Simulation summary

formula, symmetry, case, functional, remark, ω_max(Γ) [cm⁻¹], experiment
In2GaP2Sb, Cm, -, r²SCAN, without LO-TO splitting, 346, -
MgLa2GeO6, R-3, +3% uniaxial strain along [11-20], r²SCAN, without LO-TO splitting, 707, -
tetragonal Ag2 Ca1 S4, I41/a, -, PBEsol, without LO-TO splitting, 359, -
orthorhombic ordered Si0.5Ge0.5, I212121, -, r²SCAN, without LO-TO splitting, 479, "Si0.5Ge0.5 (diamond-type random alloy, Fd-3m): highest zone-centre phonon 490 cm⁻¹ (film, 300 K, Raman scattering)"
ZrSi2-type HfGe2, -, "+1.5% biaxial strain in (001), no Poisson relaxation", PET-MAD-S 1.6 (machine-learned potential), without LO-TO splitting, 232, -
orthorhombic Ni1 Ru1 Y2 Zn1, Imm2, "(001) biaxial strain, ε = -2%", PBEsol, without LO-TO splitting, 221, -
hexagonal diamond Si, P63/mmc, -1.5% biaxial strain in the (0001) plane, PBEsol, without LO-TO splitting, 517, "unstrained Si (4-layer polytype, P63/mmc): highest zone-centre phonon 516 cm⁻¹ (powder, Raman at room temperature)"
monoclinic ordered Ga0.25Al0.75As0.75Sb0.25, Cm, "-1.5% biaxial strain in (100), no Poisson relaxation", GFN1-xTB (tight binding), without LO-TO splitting, 380, -
VAu3, Pm-3m, -, optB88-vdW, without LO-TO splitting, 161, -
monoclinic Ag2 Cl4 Pb1, C2/m, -, GFN1-xTB (tight binding), without LO-TO splitting, 266, -
tetragonal Au1 Cu3 Hg4, P4/mmm, -, PBEsol, without LO-TO splitting, 153, -
rhombohedral F3 O3 Rb3 Te1, R3, -, r²SCAN, without LO-TO splitting, 779, -
Pb3SnSeTe3, P4/mmm, -, PBEsol, without LO-TO splitting, 117, -
hexagonal O1 Zn1, P63mc, "(11-20) biaxial strain, ε = -1%", PBEsol, without LO-TO splitting, 546, -
tetragonal Ni1 Si1 Sr1, P4/nmm, -, MACE-MPA-0 (machine-learned potential), without LO-TO splitting, 296, -
orthorhombic Sc1 Ti1 W1, Imma, -, PET-OMat-S (machine-learned potential), without LO-TO splitting, 241, -